{"formula": "MoZrSe3Te", "sg": "P3m1", "case": "biaxial ε∥ = +1%, (0001) plane", "xc": "DFT-LDA", "DOS near EF (about ±0.2 eV) [states/eV per atom]": 0.389, "elastic strain energy [meV atom⁻¹]": 1.345, "avg. in-plane stress (+ = tension) [GPa]": 1.229}
{"formula": "wurtzite InP", "sg": "P63mc", "case": "-1.6% biaxial strain in the (11-20) plane", "xc": "HSE06 hybrid DFT", "calculated E_gap [eV]": 1.5, "measured": "InP (P63mc): band gap = 1.42 eV (nanostructure, 300 K, photoluminescence)"}
{"formula": "Pt2Hf3", "sg": "P-3m1", "xc": "r2SCAN meta-GGA", "ρ_calc [g cm⁻³]": 14.61, "average nearest-neighbor distance [Å]": 2.737, "lattice parameter along the a axis [Å]": 4.507, "unit-cell edge length c [Å]": 5.982, "average distance from the Hf site to the atoms in its nearest-neighbour shell [Å]": 3.032}
{"formula": "GaIn3Ca2Te8", "sg": "Pm", "xc": "DFT (PBEsol)", "calculated E_gap [eV]": 0.6}
{"formula": "AgPdSrBa", "sg": "Amm2", "case": "biaxial ε∥ = +1%, (001) plane", "xc": "PET-OMat-S (machine-learned potential)", "atomic volume [Å³ per atom]": 32}
{"formula": "ordered In0.75Al0.25As", "sg": "Pm", "xc": "HSE06 hybrid DFT", "calculated E_gap [eV]": 0.9}
{"formula": "HgSnS2", "sg": "P3m1", "xc": "HSE06 hybrid DFT", "remark": "doubtful: it relaxed to a cell whose proportions differ from the given one's by over 8%", "calculated smallest direct gap [eV]": 1.238, "directional harmonic mean hole mass ⟨1/mh*⟩⁻¹ [m_0]": 0.550}
{"formula": "CsPSSe2", "sg": "Immm", "xc": "HSE06 hybrid DFT", "calculated E_gap [eV]": 2.4}